First-principles data

- KClO4 in Fmm2: DFT-PBE volume 18.6 Å³/atom; vs measured: KClO4 (Pnma): volume 14.80 Å³/atom (120 K, diffraction)
- VCl4 in P-43m, cubic: r²SCAN+rVV10 volume 28.2 Å³/atom
- FePtOsO6 in P312, trigonal: r²SCAN+U volume 10.8 Å³/atom
- Li2NiSi in F-43m, cubic: DFT (r2SCAN) volume 11.4 Å³/atom
- Cs2AgI3 in Pnma: HSEsol volume 45.1 Å³/atom; vs measured: volume 45.63 Å³/atom (diffraction)
- CdIr2O6 in P-31m, trigonal: DFT (r2SCAN) volume 12.3 Å³/atom
- KBiO2 in R-3m: DFT (r2SCAN) volume 17.4 Å³/atom; vs measured: KBiO2 (C2/c): volume 18.92 Å³/atom (diffraction)
- Li2Cr5O7 in P-1, triclinic: r²SCAN+U volume 9.6 Å³/atom
- YOsIrB2 in C2/c, monoclinic: DFT (r2SCAN) volume 14.6 Å³/atom
- KCaSb in F-43m, cubic: DFT (r2SCAN) volume 39.0 Å³/atom
- Yb3Si5 in P-62m, hexagonal: DFT (r2SCAN) volume 19.8 Å³/atom
- orthorhombic CsSnBr3: r²SCAN+rVV10 volume 37.7 Å³/atom
- Sr2MnO4 in I4/mmm, tetragonal: r²SCAN+U volume 12.8 Å³/atom; vs measured: volume 12.80 Å³/atom (diffraction)
- CeLuIr4Si4 in P4/mmm, tetragonal: DFT-PBE volume 16.7 Å³/atom
- Li3FePdO5 in C2/m: r²SCAN+U volume 9.1 Å³/atom
- Li2EuSiSe4 in I-42m, tetragonal: DFT (r2SCAN) volume 23.2 Å³/atom
- YPd3B2 in P6/mmm, hexagonal: DFT (r2SCAN) volume 13.8 Å³/atom
- zinc-blende GaP in F-43m: DFT-PBE volume 20.9 Å³/atom; vs measured: volume 20.24 Å³/atom (diffraction)
- YCo3B in Pm-3m, no spin: DFT (r2SCAN) volume 12.1 Å³/atom
- Ag2ZnCl4 in P2_1/m, monoclinic: DFT (r2SCAN) volume 22.2 Å³/atom
- Na2Pt3Si5 in Ibam, orthorhombic: DFT (r2SCAN) volume 16.8 Å³/atom
- CuFeO2 in P4_12_12, tetragonal: DFT (r2SCAN) volume 12.3 Å³/atom; vs measured: CuFeO2 (R-3m): volume 11.41 Å³/atom (diffraction)
- Ba3Ca3InBi2 in P-62m, hexagonal: DFT-PBE volume 39.3 Å³/atom
- Sr3NiO5 in I4/mcm: DFT (r2SCAN) volume 14.5 Å³/atom
- La2FeSb4 in P-4m2, tetragonal: DFT (r2SCAN) volume 28.6 Å³/atom
- Rb7V2F11 in I4/mmm, tetragonal: DFT (r2SCAN) volume 18.9 Å³/atom
- K3Sn2O4F3 in I4/mmm, tetragonal: r²SCAN+rVV10 volume 14.6 Å³/atom
- LiTlCl2 in I4/mcm: r²SCAN+rVV10 volume 23.4 Å³/atom
- NiPdPt2O6 in Pbam, orthorhombic: r²SCAN+U volume 11.1 Å³/atom
- PbF3 in P1, triclinic: r²SCAN+rVV10 volume 13.7 Å³/atom
- Tl2SeO3 in P-3m1, trigonal: DFT (r2SCAN) volume 20.9 Å³/atom
- Mg2TeSe in I-42d, tetragonal: DFT-PBE volume 30.5 Å³/atom